Calculated properties

At the DFT-r2SCAN level, S2Zr (I4/m, #87) shows an atomic volume of 27.2 Å3/atom.

According to DFT-r2SCAN, AlNb4Ru3 (P4/mmm, #123) has an atomic volume of 16.2 Å3/atom.

According to DFT-r2SCAN, Hf3PtRh2 (P4/mmm, #123) (remark: doubtful) has an atomic volume of 17.6 Å3/atom.

According to PET-MAD-S 1.6 (machine-learned potential), AuAgBr6 (R-3) has an atomic volume of 28.8 Å3/atom.

According to DFT-HSE06, NaCuC2 (P4/mmm) has an atomic volume of 17.8 Å3/atom.

At the DFT-HSE06 level, Ca2Rh3Zn (R-3m, #166) shows an atomic volume of 17.7 Å3/atom.

According to PET-OMat-S (machine-learned potential), As2Ba (P2_1/m, #11) has an atomic volume of 30.1 Å3/atom. Experiment gives As2Ba (Pc) a volume of 28.99 Å³/atom (diffraction).

At the DFT-PBEsol level, H3Na2Rb (Immm, #71) shows an atomic volume of 18.0 Å3/atom.

According to DFT (LDA), Al3AsP2 (P3m1, #156) (at 3 gigapascals) has an atomic volume of 20.2 Å3/atom.

At the SevenNet-l3i5 (machine-learned potential) level, SrPdGe3 (Fmm2) shows an atomic volume of 21.3 Å3/atom.

At the MACE-MPA-0+D3(BJ) (machine-learned potential) level, Y2ScGaN4 (Pmmm) shows an atomic volume of 12.7 Å3/atom.

At the DFT-r2SCAN level, Al3Ga2O8 (C2/m, #12) (+1% (010) biaxial strain) shows an atomic volume of 9.9 Å3/atom.

At the HSE12 level, AuIn2 (Fm-3m, #225) shows an atomic volume of 23.6 Å3/atom. As measured, AuIn2 (Fm-3m) has a volume of 22.91 Å³/atom (diffraction).

According to DFT-HSE06, Cu2Hf (P6/mmm, #191) (+0.75% (0001) biaxial strain) has an atomic volume of 15.3 Å3/atom.

According to MACE-MPA-0 (machine-learned potential), GaNi3Si2 (P6/mmm, #191) has an atomic volume of 13.4 Å3/atom.

At the DFT-PBEsol level, ordered FrTlI1.5Br0.5 (Pm, #6) (-2% [001] uniaxial strain) shows an atomic volume of 47.0 Å3/atom.

According to GAM, Al2Bi3In2P (R3m, #160) has an atomic volume of 35.1 Å3/atom.

According to DFT-r2SCAN, AgAl2AuO4 (P-6m2, #187) ((1,1) superlattice) has an atomic volume of 11.1 Å3/atom.

At the r²SCAN+D3(BJ) level, At2Cd (P-3m1, #164) shows an atomic volume of 39.0 Å3/atom.

At the DFT-r2SCAN level, half-Heusler AsHfRh (F-43m, #216) shows an atomic volume of 18.4 Å3/atom.

At the SOGGA11 level, ErPtBi (F-43m) shows an atomic volume of 25.4 Å3/atom.

At the TM level, YAl2 (P6/mmm) shows an atomic volume of 20.5 Å3/atom.

At the DFT-PBEsol level, AgAsIn2S2 (I-4m2, #119) (at 1 gigapascals) shows an atomic volume of 24.9 Å3/atom.

According to vdW-DF-cx, MnNi4Pd (F-43m, #216) has an atomic volume of 11.8 Å3/atom.

According to PET-MAD-S 1.6 (machine-learned potential), AgAlInZr (Pmmm, #47) has an atomic volume of 19.0 Å3/atom.

According to DFT-PBEsol, Fe5Si (C2/m, #12) has an atomic volume of 10.7 Å3/atom.

At the PET-OMat-S+D3(BJ) (machine-learned potential) level, F4Pb (I4/mmm, #139) (+0.5% (001) biaxial strain) shows an atomic volume of 15.5 Å3/atom. Experimentally, unstrained F4Pb (I4/mmm) has a volume of 14.48 Å³/atom (diffraction).

According to rVV10, HfPtSe2Te2 (Pm, #6) has an atomic volume of 26.7 Å3/atom.

At the SevenNet-l3i5 (machine-learned potential) level, BrF2Rb (R-3m, #166) (remark: doubtful: it relaxed to a cell whose proportions differ from the given one's by over 8%) shows an atomic volume of 27.4 Å3/atom.

According to optPBE-vdW, ordered Hf0.5Ti0.5Au (P4mm, #99) has an atomic volume of 18.5 Å3/atom.

According to DFT-r2SCAN, LaLiSTe (R-3m) (+1.5% biaxial strain in the (10-10) plane) has an atomic volume of 28.4 Å3/atom.

According to PBEsol+D3, chalcopyrite BCuS2 (+1.5% [001] uniaxial strain) has an atomic volume of 13.8 Å3/atom.